Computed values

r2SCAN+rVV10 predicts that Cs₂Pd₃Po₄ in No. 69 has an average volume per atom of 34.3 A^3/atom. DFT (r2SCAN) predicts that intermetallic La₂Pd₂Ga in No. 12 has an average volume per atom of 23.7 A^3/atom. DFT (r2SCAN) gives potassium hexafluorotitanate(IV) in No. 225 an average volume per atom of 15.6 A^3/atom. Experiment gives K2TiF6 (P-3m1) a volume of 14.63 Å³/atom (diffraction). DFT (r2SCAN) gives Sr₂YbAmO₆ (strontium ytterbium americium oxide) in No. 14 an average volume per atom of 14.8 A^3/atom. DFT (r2SCAN) predicts that intermetallic TaCrIr₂ in No. 139 has an average volume per atom of 14.9 A^3/atom. DFT (r2SCAN) gives intermetallic BaAu₂Al₄ in No. 62 an average volume per atom of 20.9 A^3/atom. DFT (r2SCAN) predicts that Sc₂TiSi₂ (scandium titanium silicide) in No. 127 has an average volume per atom of 18.2 A^3/atom. r2SCAN+rVV10 gives Tl₂GeO₃ in No. 36 an average volume per atom of 17.8 A^3/atom. DFT (r2SCAN) predicts that Zr₄PSe₅ in No. 12 has an average volume per atom of 23.2 A^3/atom. DFT (r2SCAN) gives LiSr₂AtO₆ in No. 12 an average volume per atom of 13.3 A^3/atom. DFT (r2SCAN) predicts that intermetallic Sc₃CoAl₃Sn₂ in No. 189 has an average volume per atom of 19.0 A^3/atom. DFT (r2SCAN) predicts that hafnium dioxide in No. 60 has an average volume per atom of 12.5 A^3/atom. As measured, HfO2 (P21/c) has a volume of 11.53 Å³/atom (diffraction). DFT (r2SCAN) predicts that Nb2FePt in P4/mmm has an average volume per atom of 15.4 A^3/atom. DFT (r2SCAN) gives potassium hexafluorobromate in No. 166 an average volume per atom of 15.1 A^3/atom. r2SCAN+U+rVV10 predicts that Cs₃CoO₃ (cesium cobalt oxide) in No. 63 has an average volume per atom of 24.5 A^3/atom. r2SCAN+rVV10 predicts that TlHgIBr₂ in No. 11 has an average volume per atom of 35.4 A^3/atom. DFT (r2SCAN) predicts that intermetallic ScCo₄Al₃ in No. 123 has an average volume per atom of 12.3 A^3/atom. DFT (r2SCAN) gives Ni₅Zn₂GaB₂ (nickel zinc gallium boride) in No. 127 an average volume per atom of 10.4 A^3/atom. DFT (r2SCAN) predicts that intermetallic ScZrRuIn in No. 99 has an average volume per atom of 19.5 A^3/atom. DFT (r2SCAN) gives SrLaZn₂Si₂ (strontium lanthanum zinc silicide) in No. 164 an average volume per atom of 23.2 A^3/atom. DFT (r2SCAN) predicts that AgSc₂PuO₈ (silver scandium plutonium oxide) in No. 12 has an average volume per atom of 12.8 A^3/atom. r2SCAN+rVV10 predicts that C₂₂H₃₀Cl₄N₈Pd in No. 2 has an average volume per atom of 10.0 A^3/atom. DFT (r2SCAN) gives intermetallic Co₃Ni₄Ir in No. 12 an average volume per atom of 11.2 A^3/atom. DFT (r2SCAN) gives intermetallic TiAuAl in No. 216 an average volume per atom of 18.6 A^3/atom.